First-principles data

| Compound | Symmetry | System | Method | Remark | Result | measured |
|---|---|---|---|---|---|---|
| η-AuSn4 | Ccce | -3% uniaxial strain along [100] | DFT-LDA | - | density of states within about 0.2 eV of the Fermi energy 0.431 states/eV per atom | - |
| Hf4AlPb | I422, no. 97 | - | GGA-PBEsol | without LO-TO splitting | top zone-centre optical mode 369 cm⁻¹ | - |
| SrRu2GeAs | I4mm, no. 107 | - | HISS | - | lowest optical-branch frequency at the BZ center (negative for an imaginary mode) 120.4 cm⁻¹ | - |
| SnPbGe7Si | Cm, no. 8 | - | PET-OMAD-S (machine-learned potential) | - | K0 56 GPa | - |
| CuC2NH2Br | P-1 | +2.4% biaxial strain in the (010) plane, other dimensions held | rVV10 | - | E(ε) − E(0) 1.898 meV/atom; average in-plane stress (σxx + σyy)/2 (tensile > 0) 0.840 GPa | - |
| CoSnF6 | R-3 | - | PET-OMat-S (machine-learned potential) | - | atomic volume 14.5 Å^3/atom | volume 13.65 Å³/atom (diffraction) |
| Cu3In2GaO6 | C2/m, no. 12 | - | HSE | - | calculated band gap 1.83 eV | - |
| Tl2Se5 | I4/m, no. 87 | - | r²SCAN | - | K0 20 GPa | - |
| ZrTiPt2Si2 | P-4m2 | -0.8% biaxial strain in the (100) plane | GGA-PBEsol | - | lowest optical-branch frequency at the BZ center (negative for an imaginary mode) 104.4 cm⁻¹ | - |
| CaPtCu2 | R3m, no. 160 | with the lattice vectors of CaNiCu2 | HSE | without LO-TO splitting | top zone-centre optical mode 269 cm⁻¹ | - |
| SrSnO3 | Cmcm, no. 63 | - | HSE | - | atomic volume 13.2 Å^3/atom | SrSnO3 (Pnma): volume 13.13 Å³/atom (diffraction) |
| BaLaSn2Ge2 | P-3m1 | - | r²SCAN | - | atomic volume 29.8 Å^3/atom | - |